Compound, Space group, System, Method, Remark, Result, observed
BP, -, sheet, GGA-PBE, -, electron affinity 4.4 eV, -
cubic Cs₂TlNiF₆, "Fm-3m, no. 225", at 5 GPa, GGA-PBEsol, -, magnetic moment 0.1 μB per atom, -
hexagonal Co₂Ti₂SiGe, "P-6m2, no. 187", -, GGA-PBE, -, volume 14 Å³ per atom, -
trigonal TiPtSe₄, "P-3m1, no. 164", "(0001) in-plane biaxial strain of +2%, no out-of-plane cell relaxation", rev-vdW-DF2, -, mean distance to the nearest neighbour 2.567 Å; shortest distance from Se to its first shell of neighbours 2.528 Å; longest distance from Se to its first shell of neighbours 2.607 Å, -
MoNbN2, P-6m2, -1.6% uniaxial strain along [0001], revPBE, -, density of states within about 0.2 eV of the Fermi level 0.450 states/eV per atom; mean Fermi velocity 4.028 10⁵ m/s, -
hexagonal RbBiTe₂, "P6₃/mmc, no. 194", -, GGA-PBE, -, volume 40 Å³ per atom, -
monoclinic ordered Cs₀.₅Rb₀.₅I₄, "Pc, no. 7", -2% (001) biaxial strain, GGA-PBE, -, volume 51 Å³ per atom, -
Pt7Rh, Amm2, on the lattice of Ru7Rh, GGA-PBEsol, -, theoretical band gap 0.0 eV, -
zinc-blende ScN, F-43m, -, PET-MAD-S 1.6 (machine-learned potential), -, volume 14 Å³ per atom, ScN (Fm-3m): volume = 10.94 Å³/atom (diffraction)
monoclinic ordered Ta₀.₆Nb₀.₄C, "C2/m, no. 12", -1.2% (001) biaxial strain, SCAN, -, density of states within about 0.2 eV of the Fermi level 0.314 states/eV per atom, -
tetragonal SrPbTi₂O₆, "P4/mmm, no. 123", +2% (001) biaxial strain, r²SCAN, -, lattice constant a 3.998 Å; lattice constant c 7.742 Å; density 6.527 g/cm³; mean distance to the nearest neighbour 2.129 Å; shortest distance from Sr to its first shell of neighbours 2.759 Å; longest distance from Sr to its first shell of neighbours 2.827 Å, -
VZrTiN3, P3m1, -, PET-OMat-S (machine-learned potential), -, lowest optical phonon at the zone centre (negative if imaginary) 139.0 cm⁻¹, -
rhombohedral Ti₂CN, "R-3m, no. 166", -, revTPSS, -, theoretical band gap 0.0 eV, -
trigonal EuCdZnP₂, "P3m1, no. 156", -, GGA-PBEsol, -, largest spin moment on one atom 6.555 μB, -
Hg, P6/mmm, -, SCAN, -, volume 27 Å³ per atom, Hg (P21/c): volume = 45.13 Å³/atom (diffraction)
monoclinic CaMnO₂, "C2/m, no. 12", -1.6% (001) biaxial strain, GGA-PBE, doubtful, electron effective mass 1.04 electron masses, -